Calculated properties

- Cs2NaFeClF5 [I4mm]: DFT-PBEsol largest spin moment on one atom 4.071 μB
- KCdCrBr6 [P312], +1% biaxial strain in the (0001) plane: HLE17 largest spin moment on one atom 3.363 μB
- Sr2MnBr6 (strontium manganese bromide) [R-3]: DFT (LDA) largest spin moment on one atom 4.267 μB
- Pr2Zr2O5S2 [I4/mmm], at 5 GPa: TASK largest spin moment on one atom 1.853 μB
- BaFeSbO6 [P312], spins alternating (0001) planes: hybrid DFT (HSE06) largest spin moment on one atom 2.866 μB
- SrRuFeO6 (strontium ruthenium iron oxide) [P-31c]: DFT-PBEsol (remark: doubtful) largest spin moment on one atom 1.729 μB
- CrVO4-type PVO4, spins up-up-down-down: DFT (LDA) largest spin moment on one atom 1.775 μB, energy relative to the parallel start -10.39 meV per V atom [measured: PVO4 (Cmcm): ordered moment 0.8 μB (for V, at 2 K, by neutron diffraction, on a powder)]
- MoAlF6 (molybdenum aluminum fluoride) [Fm-3m]: Hartree-Fock largest spin moment on one atom 2.733 μB